Calculated properties

1. V4Zn5 (I4/mmm), -0.8% biaxial strain in the (001) plane: WC computed E_gap 0.0 eV
2. YScN2 (Cm): LDA (remark: doubtful: it includes the strain energy of another functional's geometry) ΔH_f -2.2 eV atom⁻¹
3. ordered Hf0.2Ti0.8N (R-3m), +0.75% uniaxial strain along [11-20]: SevenNet-l3i5 (machine-learned potential) mean atomic volume 10 A^3/atom
4. SiWO5 (I4mm), at 1.5 GPa: PBE mean atomic volume 15 A^3/atom
5. MgNiHfO4 (P4122): r²SCAN net magnetic moment μ 0.3 μB/atom
6. SmLa (R-3m): PET-OMat-S (machine-learned potential) Voigt–Reuss–Hill shear modulus 13.49 GPa, polycrystalline Young's modulus (Hill) 34.68 GPa, stiffness matrix element C11 50.07 GPa, stiffness matrix element C12 18.16 GPa, stiffness matrix element C13 14.31 GPa, stiffness matrix element C33 49.37 GPa
7. ordered Zn0.5Cd0.5CO3 (R-3): LDA harmonic mean of the directional hole effective masses 1.695 mₑ
8. AlCu (R-3m): PBEsol mean atomic volume 13 A^3/atom [observed: AlCu (C2/m): volume = 14.03 Å³/atom (diffraction)]